We ran HSE06 on HfOSe [P4/nmm] and found that its calculated Eg is 1.6 eV.

We ran LC-ωPBE on Li2SiS3 [Cc] and found that its calculated Eg is 9.3 eV.

When SrCaPd2Ga2 [P-3m1] (at the lattice parameters of SrCaAu2Ga2) is calculated with HSE06, the calculated Eg is 0.0 eV.

We ran HSEsol on Pd3Ag [C2/m] and found that its calculated Eg is 0.0 eV.

We ran vdW-DF3-opt1 on CaZnGa3 [I-4m2] and found that its calculated Eg is 0.0 eV.

We ran r2SCAN on MgRhZnGa [F-43m] and found that its calculated Eg is 0.0 eV.

When HfPt2Se5Te [P3m1] (-1.6% biaxial strain in the (0001) plane) is calculated with HSE06+D3(BJ), the calculated Eg is 0.5 eV.

When K2PdSe2 [Cmc21] (at the lattice parameters of K2PdS2) is calculated with DD-RSH-CAM, the calculated Eg is 2.8 eV.

We ran MGGAC on Sn2Pb2S2TeSe [Pm] (uniaxially strained by +2.4% along [100], zero transverse strain) and found that its calculated Eg is 1.0 eV.

When MgZn4O5 [I4/mmm] is calculated with DD-RSH-CAM, the calculated Eg is 4.5 eV. When Zn0.8Mg0.2O (alloy, wurtzite, P63mc) is measured, the optical gap is 3.75 eV (film, 300 K, nominal composition, Mg fraction 0.1725 by EDX, Tauc plot of absorption).

We ran HSE06 on SrCa3S4 [Cmmm] and found that its calculated Eg is 3.4 eV.

We ran HSE06 on Ti2Pt2GeSi [R3m] and found that its calculated Eg is 1.7 eV.

We ran r²SCAN+D4 on tetragonal BaO2 [I4/mmm] (+1.5% uniaxial strain along [110]) and found that its calculated Eg is 2.7 eV.

When RbC2O2 [C2/m] is calculated with AM05, the calculated Eg is 2.6 eV.

When TiClI3 [P63mc] (3 GPa) is calculated with HSE06+D3, the calculated Eg is 2.4 eV.

We ran r2SCAN on Cu2InGaO4 [P2/m] and found that its calculated Eg is 0.9 eV.

We ran HSE06 on zinc-blende ZnS (uniaxially strained by +3% along [110], zero transverse strain) and found that its calculated Eg is 3.2 eV. In the lab, unstrained ZnS (zincblende, F-43m) shows a band gap of 3.7 eV (300 K).

When wurtzite AlN [P63mc] (+2.25% shear strain between [0001] and [1-100]) is calculated with HSE06, the calculated Eg is 5.6 eV. When unstrained AlN (2H, P63mc) is measured, the band gap is 6.2 eV (direct).

When Mg2CdZnTe4 [Pmm2] (+2.25% shear strain between [010] and [100]) is calculated with HSE06, the calculated Eg is 2.4 eV.

When Au2CdGeTe4 [I-42m] is calculated with PBEsol, the calculated Eg is 0.0 eV.

When SnSiC [P-3m1] (uniaxially strained by +3% along [1-100], zero transverse strain) is calculated with PBEsol, the calculated Eg is 0.0 eV.

We ran PBEsol on Cd5SSe3Te [R3m] and found that its calculated Eg is 0.0 eV.

We ran HSE06 on Zn5SSe4 [R3m] (+1.2% biaxial strain in the (11-20) plane) and found that its calculated Eg is 2.4 eV. When ZnS0.2Se0.8 (P63mc) is measured, the band gap is 2.84 eV (nanostructure, UV-vis absorption edge).

We ran v2-sregTM on InAuO2 [P63/mmc] (remark: doubtful: the gap is so narrow that the bands may be crossed or inverted) and found that its calculated Eg is 0.1 eV.